Calculations on Ti₃CrN₄ (Pm3̄m, No. 221) with vdW-DF-C09 yield an E_form of -1.95 eV per atom.

Calculations on C15 LuFe₂ (in the ferromagnetic phase) with DFT (PBEsol) (remark: doubtful: it includes the strain energy of another functional's geometry) yield an E_form of -0.18 eV per atom.

Calculations on NiZnGe₂O₆ (C2/c, No. 15) with PBE+U yield an E_form of -1.88 eV per atom.

With r2SCAN meta-GGA, we obtain for K₅AgS₃ (P6̄2m, No. 189) an E_form of -0.98 eV per atom.

Calculations on LiYPCl (R3m, No. 160) with MACE-MPA-0 (machine-learned potential) (remark: doubtful: it includes the strain energy of another functional's geometry) yield an E_form of -1.48 eV per atom.

With SevenNet-l3i5 (machine-learned potential), we obtain for Nb₄Ag (I4/mmm, No. 139) (remark: doubtful: it relaxed to a cell whose proportions differ from the given one's by over 8%) an E_form of 0.09 eV per atom.

Calculations on HfN (P6₃/mmc, No. 194) with DFT (PBEsol) (remark: doubtful: it includes the strain energy of another functional's geometry) yield an E_form of -2.14 eV per atom. Experimentally, HfN (cubic, Fm-3m) has a formation enthalpy of -373.6 kJ/mol (298 K).

Calculations on AlNbO₄ (P4̄m2, No. 115) with MACE-MPA-0 (machine-learned potential) yield an E_form of -2.71 eV per atom.

Calculations on CrFeNi2 (Pmmm) with AM05 (remark: doubtful: it includes the strain energy of another functional's geometry) yield an E_form of 0.05 eV per atom.

Calculations on PtRu₃GeSi₃ (Pm, No. 6) with MACE-MPA-0 (machine-learned potential) yield an E_form of -0.56 eV per atom.

Calculations on LiInS2 (R3m) with PET-OMat-S (machine-learned potential) yield an E_form of -0.87 eV per atom.

With revPBE, we obtain for Zr₆CN₃ (R3, No. 146) (remark: doubtful: it includes the strain energy of another functional's geometry) an E_form of -1.16 eV per atom.

Calculations on ZrNb (R3̄m, No. 166) with DFT (PBE) yield an E_form of 0.24 eV per atom.

With DFT (PBE), we obtain for Ta₂VO₆ (P4̄2₁m, No. 113) an E_form of -2.65 eV per atom.

Calculations on KLaSn₂Se₆ (P4/mmm, No. 123) with DFT (PBEsol) yield an E_form of -0.78 eV per atom.

With revPBE+D3(BJ), we obtain for Ga3AlN2P2 (Cmm2) (remark: doubtful: it includes the strain energy of another functional's geometry) an E_form of -0.39 eV per atom.

Calculations on Hf2CoGeSi3 (Cmcm) with DFT (PBE) yield an E_form of -0.59 eV per atom.

Calculations on K₃B₂Ta₂NbO₁₂ (Amm2, No. 38) with r2SCAN meta-GGA yield an E_form of -2.86 eV per atom.

Calculations on WMoIrPt (Pmm2, No. 25) with DFT (PBE) yield an E_form of -0.32 eV per atom.

Calculations on In₃Ga₃AsSb₅ (Cm, No. 8) with DFT (PBE) yield an E_form of -0.16 eV per atom.

With DFT (PBE), we obtain for Ni₃AuCu₂Sn₂ (Pm, No. 6) (remark: doubtful: it includes the strain energy of another functional's geometry) an E_form of -0.05 eV per atom.

Calculations on Cs3PdF5 (P4/mbm) with DFT (PBEsol) (remark: doubtful: it includes the strain energy of another functional's geometry) yield an E_form of -2.26 eV per atom.

Calculations on In₅AlN₆ (P3m1, No. 156) with PET-OMat-S (machine-learned potential) yield an E_form of -0.14 eV per atom.

With DFT (PBE), we obtain for ordered Na₀.₅Li₀.₅VO₂ (P3̄m1, No. 164) an E_form of -2.26 eV per atom.

With DFT-LDA, we obtain for As2SeTe2 (C2/m) an E_form of 0.02 eV per atom.

With r2SCAN meta-GGA, we obtain for LiBaF3 (Pm-3m) an E_form of -3.76 eV per atom.

With DFT (PBE), we obtain for PdO (P6₃mc, No. 186) (remark: doubtful: a missing or small moment may come from starting with too little spin, or none) an E_form of 0.05 eV per atom. Experimentally, PdO (P42/mmc) has a formation enthalpy of -116 kJ/mol (298 K, Kubaschewski thermochemical tables).

With MACE-MPA-0 (machine-learned potential), we obtain for Sr₂ZrPbO₆ (P4/mmm, No. 123) an E_form of -2.56 eV per atom.

Calculations on MgZn₂O₃ (C2, No. 5) with DFT (PBEsol) yield an E_form of -1.89 eV per atom.

Calculations on SrLa2Co2O7 (Cm) with PBE+U yield an E_form of -2.68 eV per atom.

With DFT (PBEsol), we obtain for Li₆CoCl₈ Suzuki phase an E_form of -1.62 eV per atom.

With DFT (PBE), we obtain for Pr₃Ni₂Au₆Ge₃ (Pnnm, No. 58) an E_form of -0.54 eV per atom.